| Crystal | Space group | Case | Method | Mean atomic volume [Å³/atom] | measured |
|---|---|---|---|---|---|
| B$_3$N$_2$As | P3m1, no. 156 | - | MACE-MPA-0 (machine-learned potential) | 8.3 | - |
| Hf2ZrTi3N6 | C2/m | +0.8% uniaxial strain along [100] | r2SCAN | 10.7 | - |
| InGaAsBi | P$\bar{4}$m2, no. 115 | - | PBEsol+D3 | 29.2 | - |
| Ni$_2$ZrMg | Amm2, no. 38 | - | vdW-DF-cx | 15.7 | - |
| Hg$_3$MgTe$_4$ | P$\bar{4}$3m, no. 215 | - | LDA | 33.3 | - |
| InMo$_4$C$_2$As | P$\bar{6}$m2, no. 187 | - | r2SCAN | 14.1 | - |
| Al$_3$CoTi$_2$ | P4/mmm, no. 123 | - | PET-OMat-S (machine-learned potential) | 14.7 | - |
| MoZrP | P$\bar{6}$2m, no. 189 | - | AM05 | 15.5 | - |
| Ti$_3$Te$_2$ | I4/mmm, no. 139 | - | HSE06+D3(BJ) | 19.6 | - |
| ZnGa2SnN4 | Pmm2 | - | PBEsol | 12.4 | - |
| NbSc$_2$KO$_6$ | R3, no. 146 | - | PBEsol | 12.6 | - |
| ZnZr$_2$C | R$\bar{3}$m, no. 166 | - | PET-MAD-S 1.6 (machine-learned potential) | 16.9 | - |
| K2ZnSe2 | Ibam | - | r2SCAN | 29.4 | - |
| Hg$_7$ZnSSe$_7$ | P3m1, no. 156 | - | r2SCAN | 28.2 | - |
| K$_2$RbCsSe$_2$ | P4mm, no. 99 | - | OFR2 | 37.0 | - |
| AlIn$_2$As$_3$ | P$\bar{3}$m1, no. 164 | - | PBEsol | 21.1 | - |
| CsZnAgSe2 | Cmme | - | r2SCAN | 29.4 | - |
| Zr6SnSi | Pm-3 | - | SevenNet-l3i5 (machine-learned potential) | 20.9 | - |
| Tl$_2$Pt$_2$AgLa | Cccm, no. 66 | - | mBEEF | 21.8 | - |
| Zn$_2$Ta | I4/mmm, no. 139 | - | rVV10 | 15.8 | - |
| BaPtInSn2 | Imm2 | +1.6% biaxial strain in the (001) plane | r2SCAN | 27.5 | - |
| BiCa$_3$BrCl$_2$ | P4/mmm, no. 123 | - | r2SCAN | 31.7 | - |
| AlIn$_6$N$_6$Sb | R3m, no. 160 | - | PBEsol | 16.7 | - |
| Cu$_4$Ca$_2$Te$_3$Se | Cm, no. 8 | - | HSE06 | 23.2 | - |
| Mg$_4$O$_3$S | I$\bar{4}$2m, no. 121 | at 12 GPa | r2SCAN | 11.7 | - |
| SnAg$_2$Mg | P4/mmm, no. 123 | - | rSCAN | 19.4 | - |
| AgScSe$_2$ | R3m, no. 160 | - | HSE06 | 23.9 | - |
| PtRh$_2$Zn | I4/mmm, no. 139 | - | PBEsol | 13.8 | - |
| Cd4Zn2Se2TeS3 | P1 | - | HSE06 | 26.1 | - |
| AgCu$_3$ | P$\bar{6}$m2, no. 187 | - | PET-MAD-S 1.6 (machine-learned potential) | 13.1 | - |
| Au3InSnBi | No. 146 | - | OFR2 | 22.8 | - |
| ottemannite (Sn$_2$S$_3$) | - | uniaxial [010] strain of +1.5% | PBEsol0 | 23.3 | unstrained Sn2S3 (Pnma): volume 23.34 Å³/atom (diffraction) |